NaAlSnS4 (I-4) / r²SCAN / cell volume per atom 25.6 A^3/atom
ScVN2 (P63/mmc) / r²SCAN / cell volume per atom 9.7 A^3/atom
PbFCl-type UOCl / r2SCAN+U / cell volume per atom 18.9 A^3/atom
Li2BaSi2O6 (P21) / r²SCAN / cell volume per atom 12.9 A^3/atom
Li2MgS2 (R3m) / r2SCANh / cell volume per atom 18.8 A^3/atom
Ir2TeBr5 (P-1) / r2SCAN+D4 / cell volume per atom 26.2 A^3/atom
Cs2RbIrO6 (Fm-3m) / r²SCAN / cell volume per atom 19.3 A^3/atom
IrP3H6 (R32) / r²SCAN / cell volume per atom 10.9 A^3/atom
Cu2CrF9 (P-3c1) / r2SCAN+U / cell volume per atom 11.0 A^3/atom
NaMgSb (R-3m) / optB86b-vdW / cell volume per atom 28.4 A^3/atom [measured: NaMgSb (P4/nmm): volume = 27.57 Å³/atom (diffraction)]
Ni3Se4O10Cl2 (C2/m) / r2SCAN+U / cell volume per atom 14.6 A^3/atom
Rb2La(N3)Te2 (P-3m1) / r2SCAN+rVV10 / cell volume per atom 32.2 A^3/atom